Crystal	Space group	Case	measured	Functional	Remark	Result
α-GeTe	-	-	thermal conductivity = 3 W/(m K) (1e+21 carriers per cm³, 300 K, lattice part, pristine, p-type), thermal conductivity = 8 W/(m K) (rhombohedral, 300 K, total, p-type with high carrier concentration), thermal conductivity = 7 W/(m K) (300 K)	PET-MAD-S 1.6 (machine-learned potential)	-	mean phonon thermal conductivity κ_ph at a temperature of 300 K 4.376 W/(m·K); κ_L (⊥ c, 300 K) 5.207 W/(m·K); c-axis κ_lat at 300 K 2.714 W/(m·K); lattice thermal conductivity (κ_xx + κ_yy + κ_zz)/3 at 300 K with one isotope per element 4.533 W/(m·K)
ordered Ga₀.₅Al₀.₅P	P3m1, No. 156	under +1.2% shear between [11̄00] and [0001]	-	PET-OMAD-S (machine-learned potential)	-	mean phonon thermal conductivity κ_ph at a temperature of 300 K 42.14 W/(m·K); κ_L (⊥ c, 300 K) 45.57 W/(m·K); c-axis κ_lat at 300 K 35.27 W/(m·K); lattice thermal conductivity (κ_xx + κ_yy + κ_zz)/3 at 300 K with one isotope per element 43.08 W/(m·K)
CdHg₃Se₃Te	R3m, No. 160	-	-	PBEsol	doubtful	mean phonon thermal conductivity κ_ph at a temperature of 300 K 0.683 W/(m·K); c-axis κ_lat at 300 K 0.719 W/(m·K); lattice thermal conductivity (κ_xx + κ_yy + κ_zz)/3 at 300 K with one isotope per element 0.684 W/(m·K)
In₄N₃P	P4̄3m, No. 215	-	-	PET-OMAD-S (machine-learned potential)	-	mean phonon thermal conductivity κ_ph at a temperature of 300 K 28.11 W/(m·K); lattice thermal conductivity (κ_xx + κ_yy + κ_zz)/3 at 300 K with one isotope per element 28.19 W/(m·K)
NaAlSi	P6₃/mmc, No. 194	-	-	r2SCAN	-	mean phonon thermal conductivity κ_ph at a temperature of 300 K 4.951 W/(m·K); κ_L (⊥ c, 300 K) 6.742 W/(m·K); lattice thermal conductivity (κ_xx + κ_yy + κ_zz)/3 at 300 K with one isotope per element 4.995 W/(m·K)
InPS₂Se₂	C2, No. 5	-	-	r2SCAN	doubtful	mean phonon thermal conductivity κ_ph at a temperature of 300 K 2.468 W/(m·K); lattice thermal conductivity (κ_xx + κ_yy + κ_zz)/3 at 300 K with one isotope per element 2.502 W/(m·K)
chalcopyrite CuAlS₂	-	-	-	PET-OMAD-S (machine-learned potential)	-	mean phonon thermal conductivity κ_ph at a temperature of 300 K 6.335 W/(m·K); κ_L (⊥ c, 300 K) 6.242 W/(m·K); c-axis κ_lat at 300 K 6.522 W/(m·K); lattice thermal conductivity (κ_xx + κ_yy + κ_zz)/3 at 300 K with one isotope per element 6.357 W/(m·K)
IrAsTe	P2₁3, No. 198	-	-	PET-MAD-S 1.6 (machine-learned potential)	-	mean phonon thermal conductivity κ_ph at a temperature of 300 K 19.01 W/(m·K); lattice thermal conductivity (κ_xx + κ_yy + κ_zz)/3 at 300 K with one isotope per element 19.43 W/(m·K)
LiGeN	P6₃mc, No. 186	-	-	r2SCAN	-	mean phonon thermal conductivity κ_ph at a temperature of 300 K 12.96 W/(m·K); κ_L (⊥ c, 300 K) 16.30 W/(m·K); c-axis κ_lat at 300 K 6.302 W/(m·K); lattice thermal conductivity (κ_xx + κ_yy + κ_zz)/3 at 300 K with one isotope per element 13.63 W/(m·K)
AgGaSSe	I2₁2₁2₁, No. 24	-	-	PET-OMat-S (machine-learned potential)	-	mean phonon thermal conductivity κ_ph at a temperature of 300 K 0.939 W/(m·K); lattice thermal conductivity (κ_xx + κ_yy + κ_zz)/3 at 300 K with one isotope per element 0.943 W/(m·K)
Mg₆ZnO₇	R3̄m, No. 166	at p = 4 GPa	-	r2SCAN	-	mean phonon thermal conductivity κ_ph at a temperature of 300 K 21.47 W/(m·K); κ_L (⊥ c, 300 K) 25.64 W/(m·K); c-axis κ_lat at 300 K 13.12 W/(m·K); lattice thermal conductivity (κ_xx + κ_yy + κ_zz)/3 at 300 K with one isotope per element 23.12 W/(m·K)
Mg₂PN₃	Cmc2₁, No. 36	-1% isotropic strain within the (100) plane	-	PET-OMat-S (machine-learned potential)	-	mean phonon thermal conductivity κ_ph at a temperature of 300 K 22.94 W/(m·K); lattice thermal conductivity (κ_xx + κ_yy + κ_zz)/3 at 300 K with one isotope per element 23.51 W/(m·K)
Mg₂CdZn₂O₅	R3̄m, No. 166	-	-	r2SCAN	-	mean phonon thermal conductivity κ_ph at a temperature of 300 K 6.968 W/(m·K); κ_L (⊥ c, 300 K) 7.785 W/(m·K); c-axis κ_lat at 300 K 5.335 W/(m·K); lattice thermal conductivity (κ_xx + κ_yy + κ_zz)/3 at 300 K with one isotope per element 7.095 W/(m·K)
Ruddlesden-Popper Sr2TiO4	I4/mmm	-	Sr2TiO4 (I4/mmm): thermal conductivity = 2.9 W/(m K) (film, 200 nm, along c, 295 K, time-domain thermoreflectance)	PET-OMat-S (machine-learned potential)	-	mean phonon thermal conductivity κ_ph at a temperature of 300 K 4.353 W/(m·K); κ_L (⊥ c, 300 K) 5.115 W/(m·K); c-axis κ_lat at 300 K 2.830 W/(m·K); lattice thermal conductivity (κ_xx + κ_yy + κ_zz)/3 at 300 K with one isotope per element 4.363 W/(m·K)
ordered HfSe₀.₅S₁.₅	P3̄m1, No. 164	-	-	PET-OMat-S+D3(BJ) (machine-learned potential)	-	mean phonon thermal conductivity κ_ph at a temperature of 300 K 7.100 W/(m·K); κ_L (⊥ c, 300 K) 9.283 W/(m·K); c-axis κ_lat at 300 K 2.734 W/(m·K); lattice thermal conductivity (κ_xx + κ_yy + κ_zz)/3 at 300 K with one isotope per element 7.141 W/(m·K)
rock-salt NaBr	Fm-3m	-	thermal conductivity = 2.5 W/(m K) (273 K, sample pressed at 8000 atm)	PET-OMAD-S+D3(BJ) (machine-learned potential)	-	mean phonon thermal conductivity κ_ph at a temperature of 300 K 4.493 W/(m·K); lattice thermal conductivity (κ_xx + κ_yy + κ_zz)/3 at 300 K with one isotope per element 4.529 W/(m·K)
HP3-SiS₂	-	-	-	r2SCAN	-	mean phonon thermal conductivity κ_ph at a temperature of 300 K 14.70 W/(m·K); κ_L (⊥ c, 300 K) 13.16 W/(m·K); c-axis κ_lat at 300 K 17.76 W/(m·K); lattice thermal conductivity (κ_xx + κ_yy + κ_zz)/3 at 300 K with one isotope per element 14.96 W/(m·K)
Zn3S2Te	I-4m2	-	-	r2SCAN	-	mean phonon thermal conductivity κ_ph at a temperature of 300 K 12.38 W/(m·K); κ_L (⊥ c, 300 K) 14.18 W/(m·K); lattice thermal conductivity (κ_xx + κ_yy + κ_zz)/3 at 300 K with one isotope per element 13.03 W/(m·K)
Li₂ZnSi	F4̄3m, No. 216	-	-	r2SCAN	doubtful: two programs disagree under PBEsol	mean phonon thermal conductivity κ_ph at a temperature of 300 K 4.786 W/(m·K); lattice thermal conductivity (κ_xx + κ_yy + κ_zz)/3 at 300 K with one isotope per element 4.891 W/(m·K)
monoclinic HfO₂	P2₁/c, No. 14	[100] axis strained uniaxially by -3.6%	unstrained HfO2 (monoclinic, P21/c): thermal conductivity = 1.14 W/(m K)	PET-MAD-S 1.6 (machine-learned potential)	-	mean phonon thermal conductivity κ_ph at a temperature of 300 K 13.12 W/(m·K); lattice thermal conductivity (κ_xx + κ_yy + κ_zz)/3 at 300 K with one isotope per element 13.18 W/(m·K)
chalcopyrite ZnSiN₂	-	+1.2% isotropic strain within the (001) plane	-	PET-OMAD-S (machine-learned potential)	-	mean phonon thermal conductivity κ_ph at a temperature of 300 K 40.80 W/(m·K); κ_L (⊥ c, 300 K) 40.75 W/(m·K); c-axis κ_lat at 300 K 40.88 W/(m·K); lattice thermal conductivity (κ_xx + κ_yy + κ_zz)/3 at 300 K with one isotope per element 42.69 W/(m·K)
ZnTe	F-43m	+0.75% biaxial strain in the (111) plane	unstrained ZnTe (F-43m): thermal conductivity = 0.18 W/(cm K) (300 K, lattice part)	r2SCAN	-	mean phonon thermal conductivity κ_ph at a temperature of 300 K 18.73 W/(m·K); κ_L (⊥ c, 300 K) 18.18 W/(m·K); c-axis κ_lat at 300 K 19.85 W/(m·K); lattice thermal conductivity (κ_xx + κ_yy + κ_zz)/3 at 300 K with one isotope per element 19.54 W/(m·K)
Ca₃SbBr₃	Pm3̄m, No. 221	-	-	r2SCAN	doubtful: two programs disagree under PBEsol	mean phonon thermal conductivity κ_ph at a temperature of 300 K 2.354 W/(m·K); lattice thermal conductivity (κ_xx + κ_yy + κ_zz)/3 at 300 K with one isotope per element 2.383 W/(m·K)
SrPbTe₂	R3̄m, No. 166	-	-	PET-OMat-S (machine-learned potential)	-	mean phonon thermal conductivity κ_ph at a temperature of 300 K 1.143 W/(m·K); κ_L (⊥ c, 300 K) 1.116 W/(m·K); c-axis κ_lat at 300 K 1.199 W/(m·K); lattice thermal conductivity (κ_xx + κ_yy + κ_zz)/3 at 300 K with one isotope per element 1.147 W/(m·K)